Task: estimate the DD-r2SCANH with spin-orbit coupling result for Yb2LuNbO6 (R3).
Answer: computed VBM–CBM gap 0.70 eV

Task: estimate the HSE06 result for ThNF (P63mc).
Answer: computed VBM–CBM gap 3.32 eV
In experiments on ThNF (R-3m), the band gap is 3.0 eV (approximate experimental value).

Task: estimate the r2SCAN result for Ac3NS3 (P6_3/m).
Answer: E_f -2.17 eV atom⁻¹

Task: estimate the r2SCAN result for CsRb2LuTa2O8 (P-3m1).
Answer: ρ_calc 6.03 g/cm^3, energy above the convex hull of competing phases 17 meV/atom and energy of cohesion 6.10 eV atom⁻¹

Task: estimate the r2SCAN+U result for FeF3 (Pnma).
Answer: ρ_calc 3.57 g/cm^3
Experimentally, FeF3 (hexagonal) has a density of 3.52 g/cm³.

Q: What does PBE+U give for BiCrO3 (I-42d)?
A: The ρ_calc is 7.89 g/cm^3 and the N(E_F) is 0.48 per eV per atom.
In the lab, BiCrO3 (perovskite, C2/c) shows a density of 8.715 g/cm³ (from unit-cell volume).

Q: What does PBE give for Si2O3I2 (Cm)?
A: The E_f is -1.89 eV atom⁻¹.

Task: estimate the r2SCAN result for ZrCr2B6 (P6/mmm).
Answer: computed VBM–CBM gap 0.00 eV

Q: What does r2SCAN+rVV10 give for Th2NF5 (I4_1/amd)?
A: The ρ_calc is 8.35 g/cm^3, the energy above the convex hull of competing phases is 65 meV/atom and the energy of cohesion is 6.67 eV atom⁻¹.

Q: What does r2SCAN give for Gd2Co2Ru3Ga9 (I4/mmm)?
A: The E_f is -0.46 eV atom⁻¹.

Task: estimate the PBE result for LiNi3B2 (P6_222).
Answer: net spin moment 0.00 μ_B/atom

Task: estimate the r2SCAN+U result for CoF4 (P21/c) (element: Li).
Answer: average binding energy of interstitial Li 6.63 eV atom⁻¹, average Li intercalation voltage 6.63 V, relative volume change on filling with lithium 2.6 %, inserted Li per f.u. 0.5 and E_hull of the Li-filled phase (that phase excluded from the hull) 25 meV/atom